{"compound": "NH4PBr4", "space_group": "C2/m, #12", "method": "r2SCAN+D4", "volumetric mass density [g/cc]": 2.67, "ΔE vs. competing phases [meV per atom]": 25}
{"compound": "Ca5Cu2S4", "space_group": "R-3m, #166", "method": "r2SCAN", "volumetric mass density [g/cc]": 3.09, "ΔE vs. competing phases [meV per atom]": 51, "energy of cohesion [eV atom⁻¹]": 4.50, "density of states at the Fermi level [per eV per atom]": 0.20}
{"compound": "Cs2CuO2", "space_group": "Immm, #71", "method": "r2SCAN+rVV10", "cell volume per atom [Å3/atom]": 19.3, "experimental value": "Cs2CuO2 (I4/mmm): volume = 23.03 Å³/atom (diffraction)"}
{"compound": "BaHgO2", "space_group": "P6322, #182", "method": "r2SCAN", "magnetic moment per atom [μB/atom]": 0.00}
{"compound": "NaFeO2", "space_group": "C2221", "method": "r2SCAN+U", "magnetic moment per atom [μB/atom]": 0.00, "experimental value": "NaFeO2 (R-3m): saturation moment per atom = 1.25 μB (in a saturating field, pulsed-field magnetization to 25 T)"}
{"compound": "Fe2GaB2", "space_group": "Cmmm", "method": "r2SCAN", "cell volume per atom [Å3/atom]": 9.1}
{"compound": "RuBr2Cl6", "space_group": "P-1, #2", "method": "r2SCAN+rVV10", "E_form [eV atom⁻¹]": -0.49}
{"compound": "CsAuSe", "space_group": "Cmcm, #63", "method": "PBE", "magnetic moment per atom [μB/atom]": 0.00}
{"compound": "Ba2GdCu4O8", "space_group": "Cmmm, #65", "method": "r2SCAN", "volumetric mass density [g/cc]": 6.66, "ΔE vs. competing phases [meV per atom]": -6, "energy of cohesion [eV atom⁻¹]": 4.97, "density of states at the Fermi level [per eV per atom]": 0.22}
{"compound": "tellurium tetrafluoride", "space_group": "I41/amd, #141", "method": "r2SCAN+rVV10", "volumetric mass density [g/cc]": 5.16, "ΔE vs. competing phases [meV per atom]": 222, "energy of cohesion [eV atom⁻¹]": 3.26, "experimental value": "TeF4 (orthorhombic, P212121): density = 4.22 g/cm³ (single crystal, pycnometry)"}
{"compound": "La2AuO2F3", "space_group": "C2/m, #12", "method": "HSE06", "E_form [eV atom⁻¹]": -3.27}
{"compound": "MgZn3Se4", "space_group": "Pmn21, #31", "method": "r2SCAN", "E_form [eV atom⁻¹]": -0.99}
{"compound": "titanium dioxide(H)", "method": "PBE", "volumetric mass density [g/cc]": 3.36, "ΔE vs. competing phases [meV per atom]": 60, "energy of cohesion [eV atom⁻¹]": 6.84, "experimental value": "density = 3.46 g/cm³ (hollandite TiO2(H)); TiO2 (phase not stated): cohesive energy = 6.45 eV per atom (heats of formation)"}
{"compound": "double perovskite K2NaAlH6", "method": "HSE06", "theoretical bandgap energy [eV]": 3.51}
{"compound": "tantalum monoboride", "space_group": "Pnma, #62", "method": "PBE", "elastic shear modulus [GPa]": 211.9, "Young's modulus (Y) [GPa]": 510}
{"compound": "VSCl", "space_group": "P-3m1, #164", "system": "kelvin: 600", "method": "PBEsol+DMFT on the frontier bands at 600 K, paramagnetic", "PM-phase bandgap Eg with the frontier bands treated in DMFT [eV]": 0.7, "long-time local moment mz (frontier-band DMFT, PM phase) [μB]": 2, "z component of the instantaneous local moment in frontier-band DMFT [μB]": 1.99}
{"compound": "ErIr2Si", "space_group": "I41/amd, #141", "system": "treated as non-magnetic", "method": "PBE", "volumetric mass density [g/cc]": 13.47, "density of states at the Fermi level [per eV per atom]": 0.38}
{"compound": "3R-niobium diselenide", "space_group": "R3m, #160", "method": "PBE", "E_form [eV atom⁻¹]": -0.87}
{"compound": "rubidium aluminum tungstate", "space_group": "P2, #3", "method": "r2SCAN", "theoretical bandgap energy [eV]": 3.27}
{"compound": "Rb2CaH4", "space_group": "I4/mmm, #139", "method": "PBE", "theoretical Eg^dir [eV]": 3.30}
{"compound": "PbAu2F8", "space_group": "P422, #89", "method": "HSE06", "magnetic moment per atom [μB/atom]": 0.00}
{"compound": "Li8SnSi", "space_group": "P4/m, #83", "method": "derived from the RPA on formation and cohesion (on PBEsol's orbitals)", "RPA formation energy per Li atom [eV]": -0.38}
{"compound": "ScNiAs", "space_group": "F-43m, #216", "method": "r2SCAN", "magnetic moment per atom [μB/atom]": 0.00}
{"compound": "YCr2Si2", "space_group": "I4/mmm, #139", "method": "r2SCAN+rVV10", "E_form [eV atom⁻¹]": -0.57}
{"compound": "Li2NiMn3O8", "space_group": "R-3m, #166", "method": "r2SCAN", "theoretical Eg^dir [eV]": 1.01}
{"compound": "In2TiBr6", "space_group": "P4/mnc", "system": "gap: HSE06, wavelength: 589, thickness: 500", "method": "r2SCAN+rVV10 with independent particles and HSE06's gap", "variation of the optical absorption onset with polarisation [eV]": 0.19, "absorption coefficient at 589 nm [per μm]": 2.46, "theoretical maximum solar cell efficiency for a film 500 nm thick [%]": 21.0, "ion-clamped dielectric constant within the independent-particle approximation (IPA)": 6.20}
{"compound": "Fe2Rh3O8", "space_group": "C2/m, #12", "method": "r2SCAN+U", "theoretical Eg^dir [eV]": 0.62}
{"compound": "La2MgSb4", "space_group": "Pccm, #49", "method": "r2SCAN", "magnetic moment per atom [μB/atom]": 0.00}
{"compound": "Y2ScH3Te3", "space_group": "P-62m", "method": "an optimally tuned hybrid (PBE-based, with a spin-orbit correction)", "theoretical Eg,dir − Eg,fund (OT hybrid functional) [eV]": 0.01}
{"compound": "Nb2Ru5SnB2", "space_group": "P4/mbm, #127", "method": "PBE", "magnetic moment per atom [μB/atom]": 0.00}
{"compound": "MnAsO4", "space_group": "I41md", "method": "r2SCAN+rVV10", "E_form [eV atom⁻¹]": -1.65}
{"compound": "U2CuGa3", "space_group": "Pmm2", "method": "r2SCAN", "volumetric mass density [g/cc]": 11.22, "ΔE vs. competing phases [meV per atom]": 72, "energy of cohesion [eV atom⁻¹]": 4.13, "density of states at the Fermi level [per eV per atom]": 0.77}